Calculated properties

- Sr2Pd2In (C2/c): r2SCAN meta-GGA average volume per atom 26 A^3/atom; vs measured: volume 25.54 Å³/atom (diffraction)
- Pb2Si (Imm2): r2SCAN meta-GGA average volume per atom 34 A^3/atom
- SnBi4Te7 (P-3m1), ε_biax = -0.75% in the (0001) plane: rev-vdW-DF2 average volume per atom 34 A^3/atom
- Cu2TlSe2 (I4/mmm): r2SCAN meta-GGA heat of formation -0.3 eV/atom; vs measured: formation enthalpy -118.6 kJ/mol (298 K, EMF of cells with a Cu+ solid electrolyte)
- GaAlPSb (Pm): GGA-PBEsol average volume per atom 24 A^3/atom
- Sc4In3N7 (C2/m), +2% uniaxial strain along [010], other dimensions held: GGA-PBE harmonic average of the effective mass of holes over crystal directions 0.465 m_e, E_strain 4.185 meV atom⁻¹, σ (uniaxial, tension positive) 5.299 GPa
- Cu2OBr2 (Pmmm): rev-vdW-DF2 average volume per atom 22 A^3/atom
- Zr2Fe3Ge (P6_3/mmc), uniaxially strained by +2% along [0001]: SevenNet-0 (machine-learned potential) average volume per atom 15 A^3/atom
- Y3In4AlN8 (C222), uniaxially strained by +3% along [100]: GGA-PBEsol distance from aluminum to the furthest atom in its first coordination sphere 2.294 angstrom, average strain perpendicular to the loading direction -0.668 %
- PtPdAu2 (P2/m), uniaxially strained by +0.5% along [001]: SevenNet-0 (machine-learned potential) E_strain 0.087 meV atom⁻¹, σ (uniaxial, tension positive) 0.335 GPa
- lithium hexafluoromanganate(IV) (P-31c), AFM, alternating (0001) planes: GGA-PBE maximum local spin moment 2.717 μB, energy relative to the FM-initialized state 0.39 meV per Mn atom
- Nb3Cr2N5 (C2/m), ε_biax = +3.6% in the (100) plane: GGA-PBE average volume per atom 11 A^3/atom
- TaMnGe4 (C2/m): r2SCAN meta-GGA net spin moment 0.3 μ_B/atom
- In3GaSb2As2 (Pmm2): PET-MAD-S 1.6 (machine-learned potential) frequency of the lowest Γ-point optical mode (negative values denote imaginary frequencies) 42.83 1/cm
- NaLiTa2O6 (R3), uniaxially strained by -1.5% along [11-20]: HSE06@PBE calculated E_gap 5.2 eV
- CuGaSSe (Cc): r2SCAN meta-GGA harmonic average of the effective mass of holes over crystal directions 0.306 m_e
- Ba2SrHf3O9 (Amm2), on the lattice of Ba2SrTi3O9: r2SCAN meta-GGA average electron effective mass 0.45 m_e
- MgRuPBi (R3m): SevenNet-0 (machine-learned potential) heat of formation -0.1 eV/atom
- SnSi2O6 (C222): r2SCAN meta-GGA average electron effective mass 0.62 m_e
- wurtzite carborundum, biaxially strained by +1.5% in the (0001) plane, cell otherwise fixed: GW (G0W0 from LDA) calculated Eg (direct) 4.809 eV; vs measured: unstrained SiC (3C, F-43m): smallest direct gap 5.8 eV (X5v-X1c critical point transition, assigned with band calculation, reflectivity)
- MnFePt3Ni3 (P-4m2), -3% biaxial strain in the (001) plane: GGA-PBE a 3.636 angstrom, length of lattice vector c 7.803 angstrom, theoretical density 14.04 g/cm^3, mean NN distance 2.571 angstrom, shortest Mn nearest-neighbour distance 2.571 angstrom, distance from manganese to the furthest atom in its first coordination sphere 2.747 angstrom
- ZrCo6Si2Ge4 (P-6m2): DFT-LDA average volume per atom 12 A^3/atom
- CdZn2Te3 (P6_3mc): GGA-PBE heat of formation -0.6 eV/atom
- Al3P2Sb (P3m1): PET-OMAD-S (machine-learned potential) bulk modulus 69 GPa